| compound | symmetry | case | functional | remark | result | measured |
|---|---|---|---|---|---|---|
| CuIrNi2Al4 | Pmm2 | - | BLYP | - | V/N 13.5 A^3/atom | - |
| InMn2Rh3 | P4/mmm | +0.8% uniaxial strain along [001] | MACE-MPA-0 (machine-learned potential) | - | E(ε) − E(0) 0.338 meV/atom; uniaxial tensile stress (negative in compression) 0.878 GPa | - |
| MgSc2Fe | P4/mmm | -1% biaxial strain in the (001) plane | SevenNet-0 (machine-learned potential) | - | lowest optical phonon frequency at Γ (imaginary shown as negative) 52.85 cm-1 | - |
| CoCu | P3m1 | - | TM | - | net magnetic moment μ 0.81 μB per atom | - |
| CrTe₂ | Pnnm | - | r2SCAN meta-GGA | not the ground state; doubtful: it includes the strain energy of another functional's geometry | formation enthalpy -0.29 eV per atom | - |
| Sc₂TaFe₂ | Cmmm | - | AM05 | - | electronic density of states near the Fermi level (within about 0.2 eV) 0.676 states/eV per atom | - |
| NbPt₇ | Fm-3m | - | PET-OMat-S (machine-learned potential) | - | V/N 15.8 A^3/atom | - |
| In₄Al₂P₃Sb₂As | R3 | (10-10) in-plane biaxial strain of -1.5% | PBEsol0 | - | calculated VBM–CBM gap 1.08 eV | - |
| G-phase MnAl₁₂ | - | (001) in-plane biaxial strain of -0.75% | LAK | - | electronic density of states near the Fermi level (within about 0.4 eV) 0.251 states/eV per atom | - |
| CrTe₃Se₈ | P-3m1 | - | rev-vdW-DF2 | - | net magnetic moment μ 0.17 μB per atom | - |
| ZrTe | P-6m2 | - | WC | - | V/N 23.3 A^3/atom | volume = 23.68 Å³/atom (diffraction) |
| MoCo₂Al | Fm-3m | - | RPA@PBEsol | doubtful: it includes the strain energy of another functional's geometry | formation enthalpy -0.13 eV per atom | - |
| C₄H₁₂Br₄FeP | F-43m | (001) in-plane biaxial strain of +2% | rVV10 | - | calculated VBM–CBM gap 0.96 eV | - |
| Pb₂SeTe | Pmn2₁ | - | HSE06 hybrid DFT | - | calculated smallest valence-to-conduction band gap at the same k-point 0.902 eV | PbSe0.5Te0.5 (alloy, Fm-3m): band gap = 0.3 eV (300 K, optical gap) |
| Ag₃Au₃Sn₂ | R3m | - | r2SCAN meta-GGA | - | formation enthalpy -0.02 eV per atom | - |
| MnTe | I4/m | - | DFT (PBEsol) | doubtful: the cell is unstable against strain in DFT | elastic stiffness c11 43.62 GPa; elastic stiffness c12 73.79 GPa; elastic stiffness c13 39.07 GPa; elastic stiffness c33 119.1 GPa; elastic stiffness c44 39.37 GPa | - |
| Ga5C3N | P63mc | - | HSE06 hybrid DFT | - | calculated VBM–CBM gap 1.29 eV | - |
| Sr₃Pb₅O₈ | I4mm | fixed Ba₃Pb₅O₈ cell | HSE06 hybrid DFT | - | calculated smallest valence-to-conduction band gap at the same k-point 2.923 eV; harmonic average of the effective mass of holes over crystal directions 2.179 m0; median photon energy of the optical transitions 6.032 eV | - |
| Ca₂Ir₃As₄ | P4mm | under uniaxial strain of -0.75% in the [001] direction | DFT (PBEsol) | - | E(ε) − E(0) 0.353 meV/atom; uniaxial tensile stress (negative in compression) -0.813 GPa | - |
| UCd₂O₅ | C2/c | - | HISS+SOC | doubtful | average electron effective mass 7.65 m0 | - |
| GaInAs₂ | Pmc2₁ | - | HSE06 hybrid DFT | - | calculated VBM–CBM gap 0.70 eV | Ga0.5In0.5As (alloy, F-43m): band gap = 0.72 eV (polycrystal, 300 K, direct, n = 5e16 to 2.5e18 cm-3, photoconductivity) |
| CSe₂ | P6₃/mmc | - | DFT-LDA | doubtful: it relaxed to a cell whose proportions differ from the given one's by over 8% | electronic density of states near the Fermi level (within about 0.2 eV) 0.598 states/eV per atom; ΔE (vs. Cmce phase) 624.2 meV/atom | - |
| Ti₃NiGe₂Si₂ | Pmm2 | - | MACE-MPA-0 (machine-learned potential) | - | V/N 14.8 A^3/atom | - |
| KTaO₃ | Pm-3m | - | r²SCAN-L | - | average electron effective mass 0.43 m0 | electron mass = 0.69 m_e (perovskite) |
| Mo₂In₂C | P6₃/mmc | (0001) in-plane biaxial strain of +2% | r2SCAN meta-GGA | - | ε_⊥ (normal to the (0001) plane) -1.124 % | - |
| FeCo₄Pt | P6/mmm | - | r2SCAN meta-GGA | - | formation enthalpy -0.08 eV per atom | - |
| MgPb₂SnS₄ | C2/m | - | DFT (PBEsol) | doubtful: the gap is so narrow that the bands may be inverted | harmonic average of the effective mass of holes over crystal directions 0.244 m0 | - |
| InGaSe₂ | R-3m | - | PET-OMat-S (machine-learned potential) | - | V/N 24.4 A^3/atom | - |
| ErTlS₂ | R-3m | - | HISS | - | V/N 25.8 A^3/atom | volume = 25.43 Å³/atom (diffraction) |
| USi₃ | Pm-3m | - | DFT (PBEsol) | - | V/N 15.8 A^3/atom | volume = 16.36 Å³/atom (diffraction) |
| PdPtMnTe₆ | P312 | - | MACE-MPA-0 (machine-learned potential) | - | lowest optical phonon frequency at Γ (imaginary shown as negative) 59.82 cm-1 | - |
| MgSc₂S₄ | R-3m | - | HSE06+D3 | - | ρ 2.401 g cm⁻³; mean nearest-neighbor separation 2.419 Å; lattice parameter a 3.985 Å; c 36.58 Å; Sc-site bond length averaged over the 4 nearest neighbours 2.439 Å | - |